Simulation summary

Formula  Space group  Case  Functional  Remark  Result  observed
monoclinic CaLuTaN₃  C2/m, no. 12  -  HSE06  -  computed E_gap 0.0 eV  -
trigonal W₇Te₁₂S₁₄  P3, no. 143  -  HSE06  -  computed E_gap 1.1 eV  -
cubic Li₂Sc₂O(111) surface  Fd3̄m, no. 227  -  r2SCAN+rVV10  -  surface formation energy 0.8 J/m^2  -
monoclinic NaFeS₂  C2/c, no. 15  -  r2SCAN  -  B_0 23 GPa  -
AlWO4  Cmmm  -  r2SCAN+U  -  G-modulus 130 GPa; elastic modulus 332 GPa  -
tetragonal Mg₂HgCdS₄  I4̄2m, no. 121  -  HSE06  -  computed E_gap 2.6 eV  -
hexagonal Sr₂C₁₂HF  P6̄m2, no. 187  -  r2SCAN  -  enthalpy of formation -0.5 eV per atom  -
hexagonal CrRu₃B₈  P6̄m2, no. 187  spin-orbit: if heavy  isotropic Eliashberg theory in r2SCAN  -  T_c from the isotropic Eliashberg equations using r2SCAN with any SOC correction applied 0.0 K  -
orthorhombic LiNiPO₄ (lithium nickel phosphate)  Pnma, no. 62  -  r2SCAN+U  -  B_0 111 GPa  bulk modulus 94 GPa (powder, synchrotron XRD in a diamond anvil cell to 39.7 GPa)
B4 magnesium monoxide  -  -  r2SCAN  -  calculated density 2.84 g/cm^3; formation energy with respect to competing phases 114 meV atom⁻¹; atomization energy per atom 5.13 eV per atom  MgO (Fm-3m): cohesive energy 998.57 kJ/mol (298.15 K, atomisation enthalpy at 298 K); MgO (periclase, Fm-3m): density 3.6 g/cm³ (298 K)
orthorhombic BeCd₂ZnAs₈  C222, no. 21  -  HSE06  -  computed smallest direct gap 1.77 eV  -
orthorhombic MgAlNOF₆  Ima2, no. 46  -  r2SCAN+rVV10  -  G-modulus 39 GPa; elastic modulus 95 GPa  -
rhombohedral Rb₄NaEr₂(SeO₃)F₉  R3m, no. 160  -  HSE06  4f levels left out  computed E_gap 6.7 eV  -
tetragonal Pd₂Pb₄Bi₅  I4/mmm, no. 139  -  optB86b-vdW  -  enthalpy of formation -0.1 eV per atom  -
rhombohedral barium titanium oxide  -  -  HSE06  -  computed E_gap 4.0 eV  BaTiO3 (perovskite, P4mm): band gap 3.3 eV (approximate)
rock-salt CoO  Fm-3m  -  r2SCAN  -  calculated density 6.58 g/cm^3; formation energy with respect to competing phases 120 meV atom⁻¹; atomization energy per atom 4.86 eV per atom  density 6.44 g/cm³ (rock salt, 303 K, X-ray density), cohesive energy 937 kJ/mol (heats of formation)
rhombohedral BeCO₃ (beryllium carbonate)  R3̄c, no. 167  -  r2SCAN  -  computed E_gap 5.3 eV  -
orthorhombic BeInAsTe  Pmm2, no. 25  temperature: 300  Boltzmann equation in PET-MAD, on a structure that the potential relaxed and DFT didn't  -  relative weight of the Wigner coherence term in κ_lat at 300 K (BTE with an ML interatomic potential) 0.44 %; four-phonon scattering rate normalized to the total rate for heat-carrying phonons at 300 K (BTE with MLP force constants) 9.2 %; phonon mean free path at which the normalized cumulative κ_L reaches 0.5 (BTE with an MLFF, T = 300 K) 177.7 nm; a-axis lattice thermal conductivity at 300 K (BTE, machine-learned potential) 17.05 W/m·K; κ_L along b at 300 K (BTE, MLIP) 10.97 W/m·K; lattice thermal conductivity along the c axis at 300 K (BTE, MLIP) 11.80 W/m·K  -
CsK3ZnO3  Cc  -  r2SCAN  -  atomic volume 22 Å3/atom  -
Li11MgSi4  P-43m  -  r2SCAN  -  enthalpy of formation -0.2 eV per atom  -
FeBe3Al2  P63/mmc  -  r2SCAN  -  magnetic moment 0.0 μB/atom  -
cubic InTh₄S₃  Pm3̄m, no. 221  -  r2SCAN  -  calculated density 9.09 g/cm^3; formation energy with respect to competing phases 156 meV atom⁻¹; atomization energy per atom 5.86 eV per atom; density of states at the Fermi level 0.74 per eV per atom  -
ZrTe3  P21/m  -  Eliashberg theory (on r2SCAN's linear response, with PBEsol's spin-orbit correction)  -  Sommerfeld constant from r2SCAN with any spin-orbit coupling correction included 5.19 mJ/(mol K²); anisotropic Eliashberg T_c (r2SCAN, with any spin-orbit correction) 6.1 K; λ_ep 0.69; superconducting T_c within the isotropic approximation to Eliashberg theory 2.9 K; clean-limit London penetration depth (r2SCAN, with any spin-orbit correction) 103 nm; clean-limit coherence length (r2SCAN, with any SOC correction) 131 nm  superconducting temperature 2 K (monoclinic)
cubic Fe₂NiSi  Fm3̄m, no. 225  -  OFR2  -  atomic volume 11 Å3/atom  -
trigonal lithium metaniobate  -  -  r2SCAN  -  enthalpy of formation -2.8 eV per atom  formation enthalpy -1338 kJ/mol
tetragonal Ag₂CuTaTe₄  P4̄2m, no. 111  temperature: 300  r2SCAN  -  r2SCAN BTE lattice thermal conductivity along c at 300 K 3.18 W/m·K  -
cubic LaAcAl₂O₆(110) surface  Fm3̄m, no. 225  -  r2SCAN  -  surface formation energy 1.6 J/m^2  -
B2AsP  P-4m2  -  r2SCAN+rVV10  -  calculated density 4.21 g/cm^3; formation energy with respect to competing phases 21 meV atom⁻¹; atomization energy per atom 5.09 eV per atom  -
Al3BC  P3m1  -  time-dependent r2SCAN  -  position of the main maximum of −Im(1/ε) in TD-DFT 18.2 eV  -
orthorhombic ZnV₂O₆ (zinc metavanadate)  Pbcn, no. 60  gap: HSE06, wavelength: 248, period: 100, width: 30, height: 150  an index that was given by hand  with an index that was given by hand  extinction ratio of the wire-grid polariser at a wavelength of 248 nm 62.9 dB; transmittance of the wire-grid polariser at a wavelength of 248 nm 41 %; film RI at 248 nm 2.78; imaginary part of the film's refractive index at 248 nm 1.62  -
triclinic MgRu₂O₈  P1, no. 1  -  HSE06  -  birefringence at 193 nm from the HSE06 band structure 0.613; HSE06 refractive index at 193 nm 2.14  -
TiTa10Nb3C7  P3  -  r2SCAN  -  enthalpy of formation -0.7 eV per atom  -